Computed values

| compound | space group | system | method | remark | result | lab value |
|---|---|---|---|---|---|---|
| orthorhombic Na₃AgS₂ | Ibam | +1% biaxial strain in the (001) plane | DFT-PBEsol | without LO-TO splitting | highest phonon wavenumber at q = 0 (without LO–TO splitting) 315 cm⁻¹ | - |
| InNbO4 | Cmmm | at 15 GPa | PET-OMAD-S (machine-learned potential) | - | average volume per atom 11 Å³/atom | InNbO4 (P2/c) at ambient pressure: volume = 11.96 Å³/atom (diffraction) |
| Ca6As2Cl3Br3 | P4mm | - | SevenNet-0 (machine-learned potential) | - | average volume per atom 29 Å³/atom | - |
| tetragonal CoNiAl | I4mm | - | PET-OMat-S (machine-learned potential) | - | lowest optical phonon frequency at Γ (imaginary shown as negative) 202.9 cm⁻¹ | - |
| SnGe4Si | P3m1 | -1.5% biaxial strain in the (11-20) plane | MACE-MPA-0 (machine-learned potential) | - | strain energy 4.322 meV atom⁻¹; half-trace of the in-plane stress tensor (compression negative) -1.906 GPa | - |
| CoPt4Pd3Si8 | Pm | +3.6% uniaxial strain along [100] | DFT-PBEsol | - | average volume per atom 14 Å³/atom | - |
| TiCu | R-3m | - | DFT (r2SCAN) | - | density of states N(E) averaged over approximately EF ± 0.2 eV 1.057 states/eV per atom; mean magnitude of the group velocity on the Fermi surface 3.635 10⁵ m/s | - |
| trigonal PbHgTe₂ | P3m1 | - | DFT-PBE | - | formation energy -0.2 eV atom⁻¹ | - |